Computed values

[HSE06] kesterite Cu2ZnGeS4 (space group I-4), Ta substituting for Ge, 1 in 4: calculated widest gap near the Fermi level = 1.026 eV, calculated gap between filled and empty levels = 0.647 eV, net spin moment of the cell = 1 μB, largest spin moment on one atom = 0.665 μB; vs experiment: undoped Cu2ZnGeS4 (I-4): band gap = 2.25 eV (single crystal, spectroscopic ellipsometry at room temperature)
[PBEsol] CoPt2O6 (space group P-31m), (11-20) slab, 10.2 Å thick film: density of states within about 0.2 eV of the Fermi level = 0.604 states/eV per atom, spin polarisation near the Fermi level = -29.42 %, largest spin moment on one atom = 2.298 μB
[r2SCAN] Mg3La2Zn3 (space group R3m), neutral La-on-Mg antisite (next to 4 La, 4 Mg and 6 Zn), 32-atom cell: density of states within about 0.4 eV of the Fermi level = 0.468 states/eV per atom
[MS-PBEl] YScAs (space group P4/nmm), (100) slab, 10.2 Å thick film: work function = 3.3 eV
[r2SCAN+SOC] Mg2Y3Sc (space group P4/mmm), (101) slab, 13.9 Å thick film (remark: doubtful: it includes the strain energy of another functional's geometry): surface energy = 1.1 J/m2
[PBEsol] ZrTa3Si4C8 (space group P1): formation energy = 0.0 eV/atom
[PBEsol] In3Al4P6As (space group Cm), Ge substitutional on Al (Ge_Al) (site 3 of 4), 1-in-12 replacement: calculated widest gap near the Fermi level = 1.102 eV, calculated gap between filled and empty levels = 0.000 eV
[EV93] Al2GeS (space group I-42d), (110) slab, 7.9 Å thick film: electron affinity = 3.8 eV